DFT results

Within EAM (force field), TiW (P21/m) (+1.5% biaxial strain in the (001) plane) is found to have a lowest zone-centre optic mode frequency (negative when imaginary) of 92.52 cm⁻¹. Within SevenNet-l3i5 (machine-learned potential), hafnium germanate (HfGeO4) (I-4m2, no. 119) is found to have a lowest zone-centre optic mode frequency (negative when imaginary) of 126.3 cm⁻¹. B2 CoFe (Pm-3m) (+2% biaxial strain in the (001) plane) was studied in SevenNet-l3i5 (machine-learned potential), where its lowest zone-centre optic mode frequency (negative when imaginary) equals 169.2 cm⁻¹. Experiment gives unstrained SiO2 (quartz, P3121) a refractive index of 1.54 (natural) and a size of the birefringence of 0.009 (amethyst quartz). Experiment gives unstrained SiO2 (α-quartz, P3121) an electronic permittivity of 2.4. silica (SiO2) (P3_121, no. 152) (under biaxial strain of +3.6% in the (0001) plane, other dimensions fixed) was studied in DFT-LDA, where its lowest zone-centre optic mode frequency (negative when imaginary) equals 106.8 cm⁻¹, its direction-averaged optical dielectric constant equals 2.433, its polarization-averaged long-wavelength refractive index equals 1.560 and its refractive index difference ne − no equals 0.000. Within GGA-PBE, HfS2 (P21/c) is found to have a lowest zone-centre optic mode frequency (negative when imaginary) of 69.14 cm⁻¹. Within GGA-PBE, ordered Ga0.5Al0.5Sb (P-4m2, no. 115) (-1% isotropic strain within the (001) plane) is found to have a lowest zone-centre optic mode frequency (negative when imaginary) of 59.25 cm⁻¹. NbZrO4 (P-4m2, no. 115) was studied in MACE-MPA-0 (machine-learned potential), where its lowest zone-centre optic mode frequency (negative when imaginary) equals 39.52 cm⁻¹. In experiments on unstrained BP (F-43m), the electronic permittivity is 7.8 (300 K). zincblende boron phosphide (F-43m, no. 216) (-4.5% axial strain along [111] at fixed cross-section) was studied in GGA-PBEsol, where its lowest zone-centre optic mode frequency (negative when imaginary) equals 832.0 cm⁻¹ and its direction-averaged optical dielectric constant equals 9.393. Within GGA-PBEsol, Al2Mg3N4 (C2/c, no. 15) (-2.25% isotropic strain within the (010) plane) is found to have a lowest zone-centre optic mode frequency (negative when imaginary) of 156.3 cm⁻¹, a direction-averaged optical dielectric constant of 4.907 and a polarization-averaged long-wavelength refractive index of 2.215. Within DFT-LDA, Mn2FeCo (Pmmm) is found to have a lowest zone-centre optic mode frequency (negative when imaginary) of 137.7 cm⁻¹. Within MACE-MPA-0 (machine-learned potential), B2 RuTi (+1.2% isotropic strain within the (111) plane) is found to have a lowest zone-centre optic mode frequency (negative when imaginary) of 197.8 cm⁻¹. Within PET-OMAD-S (machine-learned potential), α-sodium disulfide (at a pressure of 1 GPa) is found to have a lowest zone-centre optic mode frequency (negative when imaginary) of 53.01 cm⁻¹. When SiC (4-layer polytype, P63mc) at ambient pressure is measured, the electronic permittivity is 6.56 (in the basal plane, long-wavelength limit of Cauchy fit to measured indices). Within GGA-PBEsol, 4H-silicon carbide (P6_3mc, no. 186) (at a pressure of 4 GPa) is found to have a lowest zone-centre optic mode frequency (negative when imaginary) of 188.5 cm⁻¹ and a direction-averaged optical dielectric constant of 7.166. Cu4Ni (R-3m, no. 166) was studied in MACE-MPA-0 (machine-learned potential), where its lowest zone-centre optic mode frequency (negative when imaginary) equals 67.24 cm⁻¹. Within SevenNet-l3i5 (machine-learned potential), NbBaO3 (P6_3/mmc, no. 194) is found to have a lowest zone-centre optic mode frequency (negative when imaginary) of -58.23 cm⁻¹. Within ADP (force field), hcp Cu (P63/mmc) (-1.2% biaxial strain in the (11-20) plane) is found to have a lowest zone-centre optic mode frequency (negative when imaginary) of 113.9 cm⁻¹.